With DFT-PBEsol, we obtain for NbMnPb2Si2 [C2/m] a volume of 19.0 Å³ per atom. Measurements on unstrained LiZnP (F-43m) find a volume of 16.08 Å³/atom (diffraction). With DFT-PBEsol, we obtain for LiZnP [F-43m] (-0.5% uniaxial strain along [001]) a volume of 15.1 Å³ per atom. With PBE+D3(BJ), we obtain for Al2SSe [P-6m2] (ordering with P-6m2 symmetry, 0% of pairs unlike) a volume of 23.0 Å³ per atom. With DFT-PBE, we obtain for Au2GaAlS4 [I-4] a volume of 21.5 Å³ per atom. Calculations on Li4Co3TeO8 [R-3m] with PBE+U yield a volume of 9.8 Å³ per atom. Calculations on Zr3Ge3N8 [Imm2] with DFT-PBE yield a volume of 12.5 Å³ per atom. As measured, GeTe (Fm-3m) has a volume of 27.16 Å³/atom (diffraction). Calculations on cubic GeTe with DFT-PBE yield a volume of 27.1 Å³ per atom. When BrNa (Fm-3m) is measured, the volume is 26.64 Å³/atom (diffraction). With CHGNet 0.3.0+D3(BJ) (machine-learned potential), we obtain for rock-salt BrNa [Fm-3m] a volume of 25.6 Å³ per atom. With DFT-PBEsol, we obtain for In2O6SnZn [P-6m2] (at p = 4.5 GPa) a volume of 12.3 Å³ per atom. With DFT-PBEsol, we obtain for Ag2CuSn [Pmn2_1] a volume of 16.8 Å³ per atom. With PET-MAD-S 1.6 (machine-learned potential), we obtain for AlInP2 [P-4m2] a volume of 23.0 Å³ per atom. With PBE+U, we obtain for Gd2WBC [P42/mnm] a volume of 17.8 Å³ per atom. Calculations on CoIr2Ni5Si8 [Pm] (under uniaxial strain of -2% in the [010] direction) with DFT-PBE yield a volume of 12.8 Å³ per atom. In the lab, LiMnPO4 (Pnma) shows a volume of 10.81 Å³/atom (diffraction). Calculations on LiMnPO4 [R-3] with DFT-PBE (remark: not the ground state) yield a volume of 12.2 Å³ per atom. Calculations on B6N5P [Cm] (under biaxial strain of +2% in the (010) plane) with MACE-MPA-0 (machine-learned potential) yield a volume of 7.1 Å³ per atom. Calculations on BiInS2Te [Imm2] (at 2 GPa) with r2SCAN+D4 yield a volume of 28.9 Å³ per atom. With DFT-PBEsol, we obtain for Mn3SSe2 [C2/m] (+1.5% biaxial strain in the (010) plane) a volume of 18.0 Å³ per atom. As measured, CSi (P3m1) has a volume of 10.35 Å³/atom (diffraction). With SevenNet-l3i5 (machine-learned potential), we obtain for 21R-CSi [R3m] a volume of 10.5 Å³ per atom. Calculations on AsIn2Sb [R3m] (under uniaxial strain of +2% in the [1-100] direction) with MACE-MPA-0 (machine-learned potential) yield a volume of 33.1 Å³ per atom. Calculations on Se7Te2 [P1] with PET-OMAD-S (machine-learned potential) yield a volume of 25.5 Å³ per atom. Calculations on Si2Sn [C2/m] with GFN1-xTB (tight binding) yield a volume of 23.7 Å³ per atom. Calculations on GaInN2 [Pmn21] (Pm order with 50% unlike pairs) with PET-MAD-S 1.6 (machine-learned potential) yield a volume of 13.3 Å³ per atom. Calculations on N4Ta3W3 [P4mm] (under uniaxial strain of -1% in the [110] direction) with MACE-MPA-0 (machine-learned potential) yield a volume of 11.7 Å³ per atom. Calculations on Nb2ReV [P2/m] (under uniaxial strain of +1% in the [010] direction) with PET-OMat-S (machine-learned potential) yield a volume of 16.2 Å³ per atom.